Q: What does TPSS give for HfZr2SiC4 (space group P3m1)?
A: The computed min. direct gap is 0.967 eV.

Task: estimate the r²SCAN50 result for orthorhombic AlSeCl (space group Pmmn, No. 59).
Answer: computed min. direct gap 4.809 eV and median optical transition energy 10.68 eV

Task: estimate the GW (G0W0@r²SCAN) result for rhombohedral Ga$_{4}$B$_{3}$As$_{7}$ (space group R3m, No. 160) ((0001)-plane biaxial strain: -1%).
Answer: computed min. direct gap 1.087 eV

Task: estimate the DFT-HSE06 result for orthorhombic InB$_{6}$N$_{4}$P$_{3}$ (space group Imm2, No. 44).
Answer: computed min. direct gap 0.957 eV

Q: What does DFT-HSE06 give for tetragonal NaLiBeGeSe$_{4}$ (space group I-4, No. 82) (uniaxial strain ∥ [001]: +1%, transverse dimensions constant)?
A: The computed min. direct gap is 3.456 eV, the hole effective mass m$_{h}$* harmonically averaged over directions is 0.611 m₀, the E(ε) − E(0) is 0.245 meV atom⁻¹ and the uniaxial normal stress (compression negative) is 0.384 GPa.

Task: estimate the HSE06+D3 result for monoclinic C$_{4}$H$_{10}$N$_{4}$O$_{2}$ (space group P2$_{1}$/c, No. 14) (shear strain of +5.4% between the [010] and [001] directions).
Answer: computed min. direct gap 5.894 eV, E(ε) − E(0) 0.637 meV atom⁻¹ and shear stress component 0.473 GPa

Q: What does DFT (LDA) give for triclinic C$_{12}$H$_{18}$Cd$_{2}$Cl$_{4}$N$_{6}$S$_{2}$ (space group P-1, No. 2)?
A: The computed min. direct gap is 2.957 eV.

Q: What does HLE17 give for Ti3PtS8 (space group R-3m) (at 3 GPa)?
A: The computed min. direct gap is 0.192 eV.

Task: estimate the DFT-r2SCAN result for rhombohedral Mg$_{2}$Hg$_{3}$Zn$_{2}$Te$_{7}$ (space group R3m, No. 160) (under biaxial strain of -2.25% in the (10-10) plane, other dimensions fixed).
Answer: computed min. direct gap 0.598 eV

Task: estimate the HLE16 result for tetragonal Ba$_{2}$ZnF$_{6}$ (space group I4/mmm, No. 139) ((110)-plane biaxial strain: -1%).
Answer: computed min. direct gap 7.745 eV

Q: What does HSE12s give for trigonal Ga$_{2}$TeSe (space group P-3m1, No. 164)?
A: The computed min. direct gap is 1.385 eV.
Experimentally, GaTe0.5Se0.5 (alloy, monoclinic, C2/m) has a band gap of 1.8 eV (nanostructure, photoluminescence).

Task: estimate the DFT-HSE06 result for monoclinic BaAsBS$_{4}$ (space group C2/m, No. 12).
Answer: computed min. direct gap 3.245 eV

Q: What does DD-r²SCANH give for monoclinic Si$_{4}$H$_{8}$N$_{2}$S$_{2}$ (space group C2/c, No. 15) ((100)-plane biaxial strain: -3%)?
A: The computed min. direct gap is 6.177 eV.

Task: estimate the r²SCAN0 result for orthorhombic SrZrO$_{3}$ (space group Cmcm, No. 63).
Answer: computed min. direct gap 6.223 eV

Task: estimate the r²SCAN-L result for SrAg2SeTe (space group P3m1) (+3% biaxial strain in the (10-10) plane).
Answer: computed min. direct gap 0.538 eV

Task: estimate the DFT-HSE06 result for orthorhombic CrSi$_{2}$ (space group Fddd, No. 70) (shear strain of +2.25% between the [010] and [100] directions).
Answer: computed min. direct gap 1.075 eV, median optical transition energy 4.165 eV, E(ε) − E(0) 3.496 meV atom⁻¹ and shear stress component 4.381 GPa
Experiment gives unstrained CrSi2 (P6222) a smallest direct gap of 0.67 eV (optical absorption).